Simulation summary

SiC (P3m1), +1.12% shear strain between [0001] and [1-100] by DFT-PBEsol -> calculated VBM–CBM gap 1.6 eV; vs experiment: unstrained SiC (4H, P63mc): band gap 3.2 eV (indirect)
MgCd4S3Se2 (No. 8) by DFT (LDA) -> volume 20 Å³/atom
TaWMoN3 (P3m1), +2% biaxial strain in the (0001) plane by PET-MAD-S 1.6 (machine-learned potential) -> volume 11 Å³/atom
Hf3S5Se, two-dimensional structure, biaxial in-plane strain ε = +1.5% by DFT-PBEsol -> effective mass of electrons 0.42 m0
2H-zinc sulfide, +3% uniaxial strain parallel to [1-100] by DFT-PBE -> average lateral strain -0.819 %
LiCaGa (No. 187) by PET-OMat-S (machine-learned potential) (remark: without LO-TO splitting) -> ω_max(Γ) 323 cm⁻¹
CuNbO2S (Cc) by DFT-PBEsol -> volume 13 Å³/atom
niobium carbide (No. 187) by PET-OMAD-S (machine-learned potential) (remark: without LO-TO splitting) -> ω_max(Γ) 471 cm⁻¹; vs experiment: NbC (Fm-3m): zone-centre TO phonon 17 THz, or 567 cm⁻¹ (zone-centre optical mode, TO and LO not distinguished)
GdCuAl3 (No. 107) by PW91 -> calculated VBM–CBM gap 0.0 eV
Ba2CdHgS4 (No. 31) by TPSS (remark: doubtful: it includes the strain energy of another functional's geometry) -> formation enthalpy -1.3 eV/atom
Ba4PbZr5O15 (Cmmm) by DFT-PBE (remark: doubtful) -> hole effective mass (harmonic mean over directions) 1.399 m0
cubic perovskite CsHgCl3, +1.5% axial strain along [110] at fixed cross-section by MACE-MPA-0 (machine-learned potential) -> strain energy 0.951 meV/atom, uniaxial normal stress (compression negative) 0.632 GPa
CsAuTe (No. 51), -3.6% (001) biaxial strain, out-of-plane dimension fixed by HSE06@PBE -> calculated VBM–CBM gap 1.3 eV
WTiCSi (R3m) by MACE-MPA-0 (machine-learned potential) -> polycrystalline shear modulus in the Voigt-Reuss-Hill approximation 76.50 GPa, VRH-averaged elastic modulus E 201.9 GPa, elastic modulus C11 330.6 GPa, elastic modulus C12 147.5 GPa, elastic modulus C13 119.4 GPa, elastic modulus C33 263.6 GPa
HgPbAsBi (No. 160) by DFT-PBE -> DOS within ~0.2 eV of EF 0.495 states/eV per atom, ⟨vF⟩ 4.158 10⁵ m/s
Ba2ZrPbO6 (No. 225), -1.5% (111) biaxial strain by DFT-r2SCAN -> effective mass of electrons 0.38 m0
GeTiO3 (No. 148), -2% (0001) biaxial strain by rev-vdW-DF2 -> effective mass of electrons 1.49 m0
In2SeS (P-6m2) by PBE+D3 -> calculated VBM–CBM gap 0.4 eV
zinc metasilicate (No. 155) by MACE-MPA-0 (machine-learned potential) (remark: without LO-TO splitting) -> ω_max(Γ) 784 cm⁻¹
chalcopyrite zinc germanium arsenide, +4.5% (001) biaxial strain by DFT-r2SCAN (remark: doubtful: the gap is so narrow that the bands may be crossed or inverted) -> calculated VBM–CBM gap 0.1 eV; vs experiment: unstrained ZnGeAs2 (I-42d): band gap 1.15 eV
NbW3CN3 (No. 8), +1.5% (001) biaxial strain by DFT-PBE -> longest Nb–X distance (X = first-shell neighbor) 2.246 angstrom, (001) out-of-plane strain -0.855 %
HfMoTiN3 (No. 44) by DFT-PBEsol -> formation enthalpy -1.4 eV/atom
GeSi5 (No. 156) by PET-OMat-S (machine-learned potential) -> polycrystalline shear modulus in the Voigt-Reuss-Hill approximation 58.27 GPa, VRH-averaged elastic modulus E 141.5 GPa, elastic modulus C11 168.1 GPa, elastic modulus C12 44.37 GPa, elastic modulus C13 35.23 GPa, elastic modulus C33 175.9 GPa
Ti5SnP6 (No. 12) by DFT-r2SCAN -> formation enthalpy -0.9 eV/atom
Fe2Pt3Ni3 (No. 65), +1.5% uniaxial strain parallel to [010] by MACE-MPA-0 (machine-learned potential) -> volume 13 Å³/atom
CaPdBr6 (No. 148) by PET-MAD-S 1.6 (machine-learned potential) -> formation enthalpy -1.1 eV/atom
In5GaAs6 (No. 6), +1.5% (010) biaxial strain, out-of-plane dimension fixed by DFT-PBEsol -> calculated VBM–CBM gap 0.0 eV
Al4PSbAs2 (No. 82), +0.8% (001) biaxial strain by DFT-PBEsol -> (001) out-of-plane strain -0.830 %
yttrium niobate (No. 14), -1.5% (100) biaxial strain by DFT (LDA) -> volume 12 Å³/atom; vs experiment: unstrained YNbO4 (C2/c): volume 12.22 Å³/atom (diffraction)
Zn2SSe (No. 160) by DFT-PBE -> volume 22 Å³/atom
B1 hafnium nitride, under 5 GPa by DFT-PBE -> DOS within ~0.2 eV of EF 0.307 states/eV per atom, ⟨vF⟩ 10.76 10⁵ m/s
MgY2GeO6 (No. 123) by MACE-MPA-0 (machine-learned potential) (remark: without LO-TO splitting) -> ω_max(Γ) 805 cm⁻¹